Computed values

At the TASK level, B2 AlRu (space group Pm$\bar{3}$m, cubic) (uniaxial ε_[001] = -3.6%, ε$_{⊥}$ = 0) shows an in-plane ρ$_{0}$ × λ (⊥ c) of 5.694 10⁻¹⁶ Ω m² and a bulk resistivity × MFP, c direction of 5.046 10⁻¹⁶ Ω m². According to r2SCAN meta-GGA, Al$_{3}$CoPt$_{2}$ (space group P4/mmm, tetragonal) has a frequency of the lowest Γ-point optical mode (negative values denote imaginary frequencies) of 52.43 cm⁻¹. According to DFT (PBEsol), As$_{6}$Ga$_{5}$In (space group P3m1, trigonal) has a modulus of rigidity (Hill average) of 37.84 GPa, a Young's modulus E in the Hill approximation of 94.99 GPa, an elastic stiffness c11 of 120.6 GPa, an elastic stiffness c12 of 40.33 GPa, an elastic stiffness c13 of 31.96 GPa and an elastic stiffness c33 of 131.7 GPa. According to DFT-LDA, CHfN$_{2}$Zr$_{2}$ (space group Imm2, orthorhombic) has an electronic density of states near the Fermi level (within about 0.2 eV) of 0.281 states/eV per atom. In experiments on unstrained BiS2Tl (R-3m), the band gap is 0.4 eV. At the GW (G₀W₀@HSE06) level, BiS$_{2}$Tl (space group R3m, rhombohedral) (with the lattice vectors of TlBiSe$_{2}$) shows a theoretical electronic band gap of 1.8 eV. According to HSE06 hybrid DFT, Ag$_{2}$Se$_{3}$Sr$_{2}$ (space group C2/m, monoclinic) has an E$_{f}$ of -1.3 eV atom⁻¹. According to N12, BeHg$_{4}$Se$_{5}$ (space group I$\bar{4}$, tetragonal) has a frequency of the lowest Γ-point optical mode (negative values denote imaginary frequencies) of 26.70 cm⁻¹. In experiments on Cl6Cs2Ge (Fm-3m), the volume is 29.56 Å³/atom (diffraction). At the DFT-LDA level, vacancy-ordered double perovskite Cl$_{6}$Cs$_{2}$Ge shows a V/N of 27 Å^3/atom. According to MACE-MPA-0 (machine-learned potential), W (space group Pm-3n) (+2.4% biaxial strain in the (110) plane, other dimensions held) has a frequency of the lowest Γ-point optical mode (negative values denote imaginary frequencies) of 50.66 cm⁻¹. At the DFT (PBEsol) level, CuGdGe$_{2}$Mn (space group I$\bar{4}$m2, tetragonal) shows an elastic stiffness c13 of 82.37 GPa, an elastic stiffness c33 of 171.1 GPa, an elastic stiffness c44 of 65.89 GPa, a largest on-site spin moment of 7.011 Bohr magnetons, a Voigt-Reuss-Hill Poisson ratio ν$_{VRH}$ of 0.271 and a longitudinal wave velocity of the polycrystalline aggregate of 4.682 km/s. According to HSE06 hybrid DFT, AgAl$_{2}$PtTi$_{2}$ (space group P$\bar{6}$m2, hexagonal) has an electronic density of states near the Fermi level (within about 0.2 eV) of 0.550 states/eV per atom. According to DFT (PBEsol), Cl$_{4}$CuSr (space group I4/mcm, tetragonal) (remark: not the ground state) has a largest on-site spin moment of 0.499 Bohr magnetons.